- CaO₆S₂, scandium-on-calcium substitution in a sheet, substituted fraction x = 1/4: r²SCAN+D3(BJ) cell spin magnetic moment 1 Bohr magnetons, largest local magnetic moment (spin contribution) 0.670 Bohr magnetons
- AlLa₂Si(010) (Amm2), 4.5 Å slab: PBEsol calculated band gap 0.00 eV
- Cs2MnBr6 (Fm-3m), (111) surface, 12.2 Å film: TASK calculated band gap 0.69 eV
- CrB-type SiY (Cmcm): r²SCAN density of states within about 0.4 eV of the Fermi energy 0.490 states/eV per atom
- TaAg5Pt3 (Imm2): LDA density of states within about 0.4 eV of the Fermi energy 0.482 states/eV per atom
- BaCuBi (I41md), (110) surface, 5.0 Å film: r²SCAN surface energy γ 0.53 J m⁻²
- IrLa₃Ni₂Zn₃(101̄0) (P6̄2m), 18.5 Å slab: r²SCAN average nearest-neighbor distance ⟨dNN⟩ 2.726 Å, film thickness (nucleus to nucleus) 17.43 Å, minimum atomic pair distance r_min 2.575 Å
- NiRu(112̄0) (P3m1), 3.9 Å slab: HSEsol (remark: doubtful) vacuum work function 4.22 eV
- AuGaNi₂ (P4/mmm), neutral gold on the nickel site, 32-atom supercell: WC density of states within about 0.4 eV of the Fermi energy 0.419 states/eV per atom
- ordered GaSe₀.₆₂₅S₀.₃₇₅ (P3m1), zinc-on-gallium substitution (site 2 of 8), substituted fraction x = 1/24: r²SCAN+D3(BJ) length of lattice vector a 3.701 Å, length of lattice vector c 31.31 Å, mean dopant–neighbour distance over the 4 closest atoms 2.371 Å, change in cell volume per atom -0.824 %
- SnSi11 (Pm), As substituting for Si (site 6 of 11), 1 in 22: TPSS (remark: doubtful: it includes the strain energy of another functional's geometry) substitutional energy 0.37 eV
- P₂W (C2/m): PBEsol mean atomic volume 14.4 A^3/atom [experiment: volume 14.60 Å³/atom (diffraction)]
- Ir₂MgTi₂, (101) thin film, with a thickness of about 11 Å, orientation given in the ordered crystal's own axes: optB88-vdW density of states within about 0.2 eV of the Fermi energy 0.752 states/eV per atom
- Co₂Sb₂Sr(101) (I4/mmm), 8.0 Å slab: PBEsol vacuum work function 4.38 eV
- InLaNi₂ (R3̄m): r²SCAN length of lattice vector a 4.455 Å, length of lattice vector c 14.03 Å, D_calc 7.670 g/cm³, average nearest-neighbor distance ⟨dNN⟩ 2.642 Å, minimum atomic pair distance r_min 2.605 Å
- Fe₁₃Ge₃ (Pm3̄m), antimony-on-iron substitution (site 4 of 4), substituted fraction x = 1/26: r²SCAN density of states within about 0.4 eV of the Fermi energy 0.576 states/eV per atom, spin polarisation in the vicinity of the Fermi level -39.30 %, cell spin magnetic moment 64.04 Bohr magnetons, largest local magnetic moment (spin contribution) 2.953 Bohr magnetons